Computed values

CoBr₂ (P-3m1) / r²SCAN+rVV10 / largest atomic moment 2.58 μB / magnetisation 0.00 T / lead of parallel spins over the best other order -5 meV per magnetic atom; vs experimental value: ordered moment 2.8 μB (for Co, neutron diffraction)
CoRh₂ (P4₂/mnm) / r2SCAN meta-GGA / largest atomic moment 2.22 μB / magnetisation 1.18 T / size of the spin polarisation at Fermi level 45 % / lead of parallel spins over the best other order 168 meV per magnetic atom
La₄Ti₂TcO₁₂ (R-3) / r²SCAN+U / largest atomic moment 1.63 μB / magnetisation 0.00 T / lead of parallel spins over the best other order -13 meV per magnetic atom
TaFe₄P₂ (P4₂/mnm) / r2SCAN meta-GGA / largest atomic moment 2.21 μB / magnetisation 1.18 T / size of the spin polarisation at Fermi level 37 % / lead of parallel spins over the best other order 76 meV per magnetic atom
NaV(SO₄)F₂ (P2₁/c) / r²SCAN+U (remark: the magnetic order is undecided) / largest atomic moment 1.55 μB / magnetisation 0.22 T / lead of parallel spins over the best other order 0.0 meV per magnetic atom
distorted infinite-layer CaFeO₂ / r²SCAN+U / largest atomic moment 3.35 μB / magnetisation 0.00 T / lead of parallel spins over the best other order -92 meV per magnetic atom
Ti6Mn6Fe3Ga2Si (P-3m1) / r2SCAN meta-GGA (remark: the magnetic order is undecided) / largest atomic moment 2.57 μB / magnetisation 0.28 T / size of the spin polarisation at Fermi level 1 %
KBaFeRu₃As₄ (Pmm2) / r2SCAN meta-GGA / largest atomic moment 2.59 μB / magnetisation 0.00 T / size of the spin polarisation at Fermi level 0.00 % / lead of parallel spins over the best other order -145 meV per magnetic atom
Ba4ZnScRuMoO12 (Pmmn) / HSE06+D3 / largest atomic moment 1.57 μB / magnetisation 0.00 T / lead of parallel spins over the best other order -20 meV per magnetic atom
Mn3NiCu2 (P42/mmc) / r2SCAN meta-GGA / largest atomic moment 3.63 μB / magnetisation 0.00 T / size of the spin polarisation at Fermi level 0.00 % / lead of parallel spins over the best other order -270 meV per magnetic atom
CuAuVO₅ (Cmme) / r²SCAN+U / largest atomic moment 0.61 μB / magnetisation 0.00 T / lead of parallel spins over the best other order -9.3 meV per magnetic atom
Cr7Ge (Pm-3) / r2SCAN meta-GGA (remark: the magnetic order is undecided) / largest atomic moment 2.47 μB / magnetisation 0.23 T / size of the spin polarisation at Fermi level 9 % / lead of parallel spins over the best other order -59 meV per magnetic atom
LiTiO₂ (Cm) / r2SCAN meta-GGA / largest atomic moment 0.59 μB / magnetisation 0.00 T / lead of parallel spins over the best other order -17 meV per magnetic atom
Co₂HfSnO₆ (Pc) / r²SCAN+U+rVV10 / largest atomic moment 2.57 μB / magnetisation 0.00 T / lead of parallel spins over the best other order -9 meV per magnetic atom
Gd4MgMnCr2O12 (P-1) / r²SCAN+U (remark: the magnetic order is undecided) / largest atomic moment 6.85 μB / magnetisation 0.00 T
BaV3NS4 (C2/m) / r2SCAN meta-GGA / largest atomic moment 1.55 μB / magnetisation 0.00 T / size of the spin polarisation at Fermi level 0.00 % / lead of parallel spins over the best other order -29 meV per magnetic atom
CoGa₂VTe₆ (P6₃/mmc) / r²SCAN+rVV10 (remark: the magnetic order is undecided) / largest atomic moment 1.84 μB / magnetisation 0.00 T / size of the spin polarisation at Fermi level 0.00 % / lead of parallel spins over the best other order 0.0 meV per magnetic atom
Fe9BeAl17 (I4mm) / r2SCAN meta-GGA / largest atomic moment 0.92 μB / magnetisation 0.00 T / size of the spin polarisation at Fermi level 0.00 % / lead of parallel spins over the best other order -14 meV per magnetic atom
Mg₄VO₅ (C2/m) / r²SCAN+U / largest atomic moment 2.20 μB / magnetisation 0.00 T / lead of parallel spins over the best other order -142 meV per magnetic atom
Ca₃Fe₂Si₄O₁₄ (C2/c) / r²SCAN+U / largest atomic moment 3.89 μB / magnetisation 0.00 T / lead of parallel spins over the best other order -55 meV per magnetic atom
FePdF6 (C2/c) / r²SCAN+U (remark: the magnetic order is undecided) / largest atomic moment 4.06 μB / magnetisation 0.00 T / lead of parallel spins over the best other order -30.1 meV per magnetic atom
Ca₇LaNi₄Co₄N₈ (Pmm2) / r2SCAN meta-GGA / largest atomic moment 1.42 μB / magnetisation 0.10 T / size of the spin polarisation at Fermi level 77 % / lead of parallel spins over the best other order -124 meV per magnetic atom
CoFeO3 (R-3) / r2SCAN meta-GGA / largest atomic moment 3.71 μB / magnetisation 0.00 T / lead of parallel spins over the best other order -68 meV per magnetic atom
Cr₃Pt₄Ga (Cmmm) / r2SCAN meta-GGA / largest atomic moment 3.22 μB / magnetisation 0.00 T / size of the spin polarisation at Fermi level 0.00 % / lead of parallel spins over the best other order -330 meV per magnetic atom
SrFeAsO (Cmc2₁) / r2SCAN meta-GGA / largest atomic moment 3.26 μB / magnetisation 0.00 T / lead of parallel spins over the best other order -447 meV per magnetic atom
Cr2UO6 (P42/mnm) / r²SCAN+U / largest atomic moment 2.42 μB / magnetisation 0.68 T / lead of parallel spins over the best other order 5 meV per magnetic atom
Sc₃O₅ (P1) / r2SCAN meta-GGA / largest atomic moment 0.58 μB / magnetisation 0.00 T / lead of parallel spins over the best other order -12 meV per magnetic atom
CoGaAl (P2/m) / r2SCAN meta-GGA (remark: the magnetic order is undecided) / largest atomic moment 0.45 μB / magnetisation 0.00 T / size of the spin polarisation at Fermi level 0.00 % / lead of parallel spins over the best other order -2 meV per magnetic atom
Nb₂V₅Cu₃ (Pmm2) / r2SCAN meta-GGA / largest atomic moment 1.05 μB / magnetisation 0.00 T / size of the spin polarisation at Fermi level 3 %
MnCo₂CuInSi (P4mm) / r2SCAN meta-GGA / largest atomic moment 3.49 μB / magnetisation 0.00 T / size of the spin polarisation at Fermi level 0.00 % / lead of parallel spins over the best other order -12 meV per magnetic atom
SrMnGa2O6 (P21/c) / r²SCAN+U / largest atomic moment 2.71 μB / magnetisation 0.00 T / lead of parallel spins over the best other order -2 meV per magnetic atom
Fe₂Ga₂Te₅ (Pmmn) / r²SCAN+rVV10 / largest atomic moment 3.25 μB / magnetisation 0.00 T / size of the spin polarisation at Fermi level 0.00 % / lead of parallel spins over the best other order -8.4 meV per magnetic atom